Simulation summary

At the r2SCAN level, Sc8AsP3Se4 (space group R-3m, no. 166) shows an average volume per atom of 20 Å3/atom.
According to r2SCAN, SnCuHf (space group P6_3mc, no. 186) has an average volume per atom of 18 Å3/atom.
According to vdW-DF3-opt1, HfZrSe2Te2 (space group P2/m, no. 10) (under uniaxial strain of -1.5% in the [100] direction) has an average volume per atom of 27 Å3/atom.
According to SOGGA, GaNi3C (space group Pm-3m, no. 221) has a density of states within about 0.2 eV of the Fermi energy of 0.438 states/eV per atom, a Hill-averaged shear modulus GH of 76.93 GPa, a Young's modulus (Voigt–Reuss–Hill average) of 207.6 GPa, a C11 of 415.1 GPa, a C12 of 136.2 GPa and a C44 of 50.50 GPa.
According to HSE06, Fe4Sb4Se3S (space group P1, no. 1) (external pressure of 20 GPa) has a calculated band gap of 1.3 eV.
According to PBEsol, VNa3Te4 (space group I-43m, no. 217) (remark: without LO-TO splitting) has a highest-frequency Γ mode without LO–TO splitting of 279 cm⁻¹.
According to HSE06, SrCF (space group C2/m, no. 12) ((001) in-plane biaxial strain of -1.5%) has a length of lattice vector a of 7.113 Å, a lattice parameter b of 4.050 Å, a lattice parameter c of 7.346 Å, a mass density of 3.740 g/cm3, an average nearest-neighbor distance ⟨dNN⟩ of 2.083 Å and a distance from carbon to the closest atom in its first coordination shell of 1.247 Å.
According to HISS, paramelaconite (Cu4O3) ((110) biaxial strain, ε∥ = -2.4%, ε⊥ = 0) has a net magnetization of 0.3 μB per atom.
According to r2SCAN+D3(BJ), Zr2I4BrCl (space group Pm, no. 6) has a calculated lowest direct bandgap of 0.470 eV.
At the LDA level, Pt2TiS3Se3 (space group P3m1, no. 156) ((0001) in-plane biaxial strain of +0.8%) (remark: doubtful: the gap is so narrow that the bands may be crossed or inverted) shows a calculated lowest direct bandgap of 0.237 eV.
At the r2SCAN level, CuIn4O7 (space group C2/m, no. 12) (external pressure of 4 GPa) shows a distance from In to its farthest first-shell neighbor of 2.364 Å and a dilatation ΔV/V of -4.958 %.
According to PET-OMat-S (machine-learned potential), V2Ba3O7 (space group I4/mmm, no. 139) has a bulk modulus B0 of 99 GPa.
According to HSE06+BSE, CaBi2TiO6 (space group R3) has an Eb (lowest direct exciton) of 0.557 eV, a lowest dipole-allowed exciton energy of 3.732 eV and a BSE refractive index at 589 nm of 2.594.
At the TM level, ZrNbCN (space group Pmma) (+0.5% biaxial strain in the (001) plane) shows a density of states within about 0.2 eV of the Fermi energy of 0.245 states/eV per atom, a strain energy of 1.091 meV atom⁻¹ and a half-trace of the in-plane stress tensor (compression negative) of 3.078 GPa.
According to HSE12s, TiCoNi2Ge2 (space group P4mm) has a net magnetization of 0.6 μB per atom.
According to PBEsol, BaPbAl4S8 (space group P422) (+3% biaxial strain in the (100) plane) has a strain energy of 11.36 meV atom⁻¹ and a half-trace of the in-plane stress tensor (compression negative) of 2.522 GPa.
At the SCAN level, V2MgO4 (space group I4_1/amd, no. 141) shows a net magnetization of 0.0 μB per atom.
According to PBEsol, In3Ni8Ag (space group R3m, no. 160) has an average volume per atom of 13 Å3/atom.
According to PBEsol, MgHgCdS3 (space group P3m1) has a mass density of 4.944 g/cm3, an average nearest-neighbor distance ⟨dNN⟩ of 2.491 Å, a length of lattice vector a of 4.104 Å, a lattice parameter c of 19.96 Å and a mean Cd-site bond distance (CN = 4) of 2.522 Å.
According to r2SCAN+D3(BJ), C6H9N5Pd (space group P-1) (at 8 GPa) has an average volume per atom of 8 Å3/atom. Experimentally, C6H9N5Pd (P-1) at ambient pressure has a volume of 10.02 Å³/atom (150 K, diffraction).
At the SevenNet-0 (machine-learned potential) level, HfV4SiN2 (space group P-6m2, no. 187) shows an average volume per atom of 12 Å3/atom.
According to r2SCAN-L, Os4Al (space group I4/m) has a calculated band gap of 0.0 eV.
At the PET-OMat-S (machine-learned potential) level, Cr3V2 (space group I4/mmm, no. 139) ((001) in-plane biaxial strain of -3%) shows a strain energy of 30.77 meV atom⁻¹ and a half-trace of the in-plane stress tensor (compression negative) of -14.21 GPa.
According to WC, Sn5SSe4 (space group C2/m, no. 12) has an average volume per atom of 26 Å3/atom.